Calculated properties

| crystal | space group | case | method | remark | result | experiment |
|---|---|---|---|---|---|---|
| Al3In2As3P2 | Imm2 | - | PBEsol | - | theoretical minimum direct band gap 1.077 eV | - |
| AlS | Pnnm | - | HSE06 | - | theoretical minimum direct band gap 2.680 eV | - |
| RbAsS2 | Cc | (010) biaxial strain, ε = +1% | PBEsol | - | theoretical minimum direct band gap 1.989 eV | - |
| Sc2In2AlN5 (scandium indium aluminum nitride) | R3m | - | mBJ | - | theoretical minimum direct band gap 3.256 eV | - |
| Li2Rb2SSe | P4mm | - | MGGAC | - | theoretical minimum direct band gap 4.168 eV | - |
| CaHgO2 (calcium mercury oxide) | R-3m | - | HSE06 | - | theoretical minimum direct band gap 4.314 eV | - |
| KScTe2 (potassium scandium telluride) | P6_3/mmc | at the lattice parameters of RbScTe2 | LDA | - | theoretical minimum direct band gap 1.123 eV | - |
| TiSn2S2Se4 | P-3m1 | - | TASK | - | theoretical minimum direct band gap 0.515 eV | - |
| GaInLi2Se2Te2 | C2 | - | HSE06 | - | theoretical minimum direct band gap 2.531 eV | - |
| Ba2CaRuS6 (barium calcium ruthenium sulfide) | I4/m | - | HSE06 | doubtful | theoretical minimum direct band gap 1.663 eV | - |
| half-Heusler IrZrSb | - | -3.6% biaxial (001) strain at constant perpendicular cell length | HSE06 | - | theoretical minimum direct band gap 3.044 eV | unstrained IrZrSb (F-43m): smallest direct gap 1.9 eV (powder, diffuse reflectance) |
| SbB3O6 | C2 | - | PBE0 | - | theoretical minimum direct band gap 6.535 eV | - |
| Sr2PtO4 (strontium platinum oxide) | Cmmm | at the lattice parameters of Ca2PtO4 | HSE06 | - | theoretical minimum direct band gap 2.847 eV | - |
| BaGa2Te4 (barium gallium telluride) | Cccm | - | HSE06 | - | theoretical minimum direct band gap 1.433 eV | - |
| Mg3Cd3Se5Te | P3m1 | -1.6% uniaxial strain along [0001] | PBEsol | - | theoretical minimum direct band gap 0.533 eV | - |
| BeCd2Se3 (beryllium cadmium selenide) | P3m1 | - | HLE17 | - | theoretical minimum direct band gap 1.807 eV | - |
| NaZnP | P63/mmc | - | HSE06 | - | theoretical minimum direct band gap 1.848 eV | - |
| GeSn2Se6 | C2/m | - | HISS | - | theoretical minimum direct band gap 1.136 eV | - |
| α-V2Zn2O7 | C2/c | - | LDA | - | theoretical minimum direct band gap 2.479 eV | - |
| Sr4MgTe5 (strontium magnesium telluride) | R-3m | at the lattice parameters of Ca4MgTe5 | optB88-vdW | - | theoretical minimum direct band gap 2.166 eV | - |
| In4P3As | Pmm2 | - | HSE06 | - | theoretical minimum direct band gap 1.107 eV | - |
| MgCdSe2 (magnesium cadmium selenide) | P2_1/m | - | r2SCAN | - | theoretical minimum direct band gap 1.449 eV | - |
| SrMg3O4 (strontium magnesium oxide) | Cmmm | - | DD-r²SCANH | - | theoretical minimum direct band gap 6.292 eV | - |
| AuAlS2 (gold aluminum sulfide) | I-42d | - | HSE06 | - | theoretical minimum direct band gap 1.934 eV; harmonic average of the effective mass of holes over crystal directions 0.778 m_e | - |
| SnCl4 | C2/c | at 3 GPa | B3PW91 | - | theoretical minimum direct band gap 4.657 eV | - |
| Sc5C3N | P63mc | +3% shear strain between [0001] and [1-100] | HSE06 | - | theoretical minimum direct band gap 0.665 eV; E(ε) − E(0) 2.507 meV/atom; shear stress τ 1.687 GPa | - |
| Zn3InAlS6 (zinc indium aluminum sulfide) | R3m | - | HISS | - | theoretical minimum direct band gap 0.887 eV | - |
| Mg3SSe2 | Immm | - | evGW0@PBEsol | - | theoretical minimum direct band gap 3.211 eV | - |
| Ag2ScF5 (silver scandium fluoride) | Immm | at the lattice parameters of Ag2AlF5 | CAM-B3LYP | - | theoretical minimum direct band gap 6.646 eV | - |
| ZnAg2GeTe4 | I-4 | - | MS1 | - | theoretical minimum direct band gap 0.190 eV | - |
| MgO2 (magnesium oxide) | Immm | - | HSE06 | - | theoretical minimum direct band gap 5.384 eV | MgO2 (Pa-3): optical gap 4.41 eV (nanostructure, UV-Vis absorption) |
| In3P2As | I-4m2 | - | SCAN | - | theoretical minimum direct band gap 0.535 eV | - |